beta-W, substitutional Ni dopant (Ni_W) (12-fold site), substitution level 1/32 by MS2 -> N(E) within ~0.4 eV of EF 0.469 states/eV per atom
Ca4PtAu (001) surface (#15), 8.2 Å thick film by WC (remark: doubtful: it includes the strain energy of another functional's geometry) -> surface energy γ 0.9 J/m2
Fe5Co4 (I4/mmm) by PBEsol -> N(E) within ~0.2 eV of EF 0.715 states/eV per atom, spin polarization around the Fermi energy -53.96 %, maximum local spin moment 2.706 μ_B
SrSeO3 (Pnma), (100) surface, 12.5 Å film by r2SCAN+D3(BJ)-ATM -> ionization potential 5.8 eV
Ru2RhAl3 (#164), neutral Rh-site vacancy (V_Rh), 36-site supercell, all Δμ = 0 relative to the elemental phases by TM (remark: doubtful: it includes the strain energy of another functional's geometry) -> formation energy E_f 3.1 eV
Ba2In (Pnma), (100) surface, 7.8 Å film by vdW-DF-cx -> N(E) within ~0.2 eV of EF 1.314 states/eV per atom
RhPd5 (110) surface (#123), 7.7 Å thick film by PET-MAD-S 1.6 (machine-learned potential) -> surface energy γ 1.9 J/m2
In5P2Sb3 (Cm) by r²SCAN -> unit cell dimension a 7.713 angstrom, cell parameter along the b axis 4.453 angstrom, lattice parameter c 18.40 angstrom
TaIr (Pmma) by r²SCAN -> unit cell dimension a 13.79 angstrom, cell parameter along the b axis 2.858 angstrom, lattice parameter c 4.825 angstrom, density 19.55 g/cm3, mean nearest-neighbor separation 2.765 angstrom, shortest nearest-neighbor distance 2.753 angstrom [experiment: a = 13.661, b = 2.83, c = 4.803 Å (diffraction, on the paper's own axes)]
PtPd3Te8 (#12), neutral Pt-on-Pd antisite (Pt_Pd) (site 1 of 2), 36-site supercell, all Δμ = 0 relative to the elemental phases by PET-OMAD-S (machine-learned potential) -> formation energy E_f -0.1 eV
zinc-blende InAs (#216), Te dopant on an In site (Te_In), substitution level 1/16 by revTPSS -> computed maximum gap around the Fermi energy 0.254 eV, computed electronic gap between occupied and empty levels 0.000 eV [experiment: undoped InAs (F-43m): band gap 0.36 eV]
Zr6RuBi2 (#157) by WC -> N(E) within ~0.4 eV of EF 0.944 states/eV per atom
Ni2P2O7 (C2/m), neutral O vacancy (site 3 of 3), 33-atom cell by PBEsol (remark: not the ground state) -> M_tot per cell 12 μ_B, maximum local spin moment 1.637 μ_B
Ta2AuAl (100) surface (#139), 5.8 Å thick film by r²SCAN -> mean nearest-neighbor separation 2.704 angstrom, geometric slab thickness excluding atomic radii 3.883 angstrom, shortest nearest-neighbor distance 2.648 angstrom
Cu3Sn (#139) by HISS -> N(E) within ~0.4 eV of EF 0.196 states/eV per atom
VNbCSn (11-20) surface (#187), 6.3 Å thick film by PBEsol -> surface energy γ 2.3 J/m2
Fr2MoCl6 (Fm-3m), neutral Fr vacancy, 36-atom cell by MS0 -> spin polarization around the Fermi energy 100 %, M_tot per cell 6.997 μ_B, maximum local spin moment 1.488 μ_B
Zn4SSe3 (#156), neutral Se-site vacancy (V_Se) (site 2 of 3), 32-site supercell, all Δμ = 0 relative to the elemental phases by HSE06 -> formation energy E_f 3.9 eV
HfVS2Se2, sheet by HSE06 (remark: doubtful) -> work function φ 6.2 eV
Ba2Sr4Te5S (#2) by HSE12s -> longitudinal wave velocity of the polycrystalline aggregate 3.661 km/s, polycrystalline shear wave velocity 2.131 km/s, θD^el 209.7 K
Co4PdNi (11-20) surface (#187), 7.6 Å thick film by WC -> work function φ 4.2 eV
Ag2ClBr (Fmm2), (010) surface, 5.9 Å film by PBEsol+D3(BJ) -> conduction band minimum below the vacuum level 4.1 eV
Pb3CdSSe3 (#44), 2D form, 1L by rVV10 -> computed band gap Eg 1.1 eV
BaPtAuBiSb (P21/m), (010) surface, 4.8 Å film by HSE06 -> N(E) within ~0.2 eV of EF 0.367 states/eV per atom